Simulation summary

According to DFT-PBEsol, Pb3CdSe4 (space group C2/m) (remark: without LO-TO splitting) has a top zone-centre optical mode of 150 1/cm.
At the DFT-HSE06 level, AuSi (space group Pnma) (remark: without LO-TO splitting) shows a top zone-centre optical mode of 307 1/cm.
At the HISS level, Cu3O (space group P-31m) (at 6 GPa) (remark: without LO-TO splitting) shows a top zone-centre optical mode of 490 1/cm.
At the DFT (LDA) level, beta-tin (space group No. 141) (+2% (110) biaxial strain) (remark: without LO-TO splitting) shows a top zone-centre optical mode of 132 1/cm. When unstrained Sn (β-Sn, I41/amd) is measured, the highest zone-centre phonon is 132.5 cm⁻¹ (Γ5 mode, neutron scattering).
At the DFT-PBEsol level, Al<sub>6</sub>P<sub>2</sub>AsSb<sub>3</sub> (space group No. 156) (+1.5% (11-20) biaxial strain) (remark: without LO-TO splitting) shows a top zone-centre optical mode of 418 1/cm.
At the DFT-HSE06 level, TiAu<sub>5</sub> (space group No. 189) (remark: without LO-TO splitting) shows a top zone-centre optical mode of 198 1/cm.
At the DFT-HSE06 level, SrCuAgGeS<sub>3</sub>Se (space group No. 1) (remark: doubtful: this method may have relaxed the cell to another structure than the given one; without LO-TO splitting) shows a top zone-centre optical mode of 403 1/cm.
At the DFT-HSE06 level, Zr3N2 (space group R-3m) (at 1.5 GPa) (remark: without LO-TO splitting) shows a top zone-centre optical mode of 507 1/cm.
According to DFT-r2SCAN, CaMn<sub>2</sub>P<sub>2</sub> (space group No. 164) (+0.75% uniaxial strain parallel to [0001]) (remark: without LO-TO splitting) has a top zone-centre optical mode of 354 1/cm.
At the DFT (LDA) level, Zn2SeCl2 (space group P-3m1) (on the lattice of Zn2SCl2) (remark: without LO-TO splitting) shows a top zone-centre optical mode of 287 1/cm.
At the DFT-PBEsol level, TiOs<sub>2</sub>Sn (space group No. 225) (at the lattice parameters of TiOs<sub>2</sub>Ge) (remark: without LO-TO splitting) shows a top zone-centre optical mode of 271 1/cm.
According to PET-OMAD-S (machine-learned potential), TaMoN (space group No. 129) (remark: without LO-TO splitting) has a top zone-centre optical mode of 616 1/cm.
At the DFT-HSE06 level, Sr<sub>2</sub>HfZrP<sub>4</sub> (space group No. 10) (remark: without LO-TO splitting) shows a top zone-centre optical mode of 328 1/cm.
According to r²SCAN+D3(BJ), ordered ZrS₀.₅Se₀.₅Te (space group P3m1) (ε_[11-20] = +1%, uniaxial) (remark: without LO-TO splitting) has a top zone-centre optical mode of 288 1/cm.
According to PET-MAD-S 1.6 (machine-learned potential), LiAuC<sub>2</sub> (space group No. 187) (remark: without LO-TO splitting) has a top zone-centre optical mode of 1992 1/cm. When LiAuC2 (P-6m2) is measured, the highest zone-centre phonon is 1998 cm⁻¹ (Raman).
At the BEEF-vdW level, Hf<sub>3</sub>ZrO (space group No. 221) (remark: without LO-TO splitting) shows a top zone-centre optical mode of 425 1/cm.
At the DFT-HSE06 level, MnCu<sub>2</sub>Sb (space group No. 225) (remark: without LO-TO splitting) shows a top zone-centre optical mode of 147 1/cm.
According to DFT-r2SCAN, SnSi9 (space group Imm2) (remark: without LO-TO splitting) has a top zone-centre optical mode of 506 1/cm.
According to GFN1-xTB (tight binding), InB<sub>4</sub>NP<sub>4</sub> (space group No. 160) (remark: without LO-TO splitting) has a top zone-centre optical mode of 854 1/cm.
At the DFT-PBEsol level, CaIrO3-type magnesium metagermanate (remark: without LO-TO splitting) shows a top zone-centre optical mode of 727 1/cm. Experiment gives MgGeO3 (R-3) a highest zone-centre phonon of 719 cm⁻¹ (powder, 293 K, Raman spectroscopy).
According to HISS, KAgC<sub>2</sub> (space group No. 123) (-0.75% (110) biaxial strain) (remark: without LO-TO splitting) has a top zone-centre optical mode of 2131 1/cm. As measured, unstrained KAgC2 (P4/mmm) has a highest zone-centre phonon of 1963 cm⁻¹ (Raman).
According to SevenNet-0 (machine-learned potential), FeZn (space group No. 221) (remark: without LO-TO splitting) has a top zone-centre optical mode of 194 1/cm.
According to N12, LuInS<sub>2</sub> (space group No. 160) (remark: without LO-TO splitting) has a top zone-centre optical mode of 278 1/cm.
At the DFT-PBEsol level, In<sub>4</sub>NP<sub>3</sub> (space group No. 156) (remark: without LO-TO splitting) shows a top zone-centre optical mode of 497 1/cm.
According to DFT (LDA), AgInSn (space group No. 131) (remark: without LO-TO splitting) has a top zone-centre optical mode of 163 1/cm.
According to PET-OMat-S+D3(BJ) (machine-learned potential), Ga<sub>3</sub>B<sub>2</sub>As<sub>4</sub>Sb (space group No. 160) (remark: without LO-TO splitting) has a top zone-centre optical mode of 625 1/cm.
At the DFT-r2SCAN level, Ti3TaAl2C2 (space group P3m1) (remark: without LO-TO splitting) shows a top zone-centre optical mode of 668 1/cm.
According to DFT-r2SCAN, Ca6ZrS8 (space group Fm-3m) (remark: without LO-TO splitting) has a top zone-centre optical mode of 304 1/cm.
According to DFT-r2SCAN, HgCd<sub>4</sub>Se<sub>5</sub> (space group No. 82) (remark: without LO-TO splitting) has a top zone-centre optical mode of 188 1/cm.
According to DFT-r2SCAN, InGa<sub>2</sub>AlAs<sub>4</sub> (space group No. 25) (+1.6% (100) biaxial strain) (remark: without LO-TO splitting) has a top zone-centre optical mode of 365 1/cm.
At the DFT-PBEsol level, CeScSi (space group No. 139) ((001) biaxial strain, ε<sub>∥</sub> = -3%, ε<sub>⊥</sub> = 0) (remark: without LO-TO splitting) shows a top zone-centre optical mode of 300 1/cm.
According to MACE-MPA-0 (machine-learned potential), BaSr2Ga3Sn3H3 (space group R3) (remark: without LO-TO splitting) has a top zone-centre optical mode of 1110 1/cm.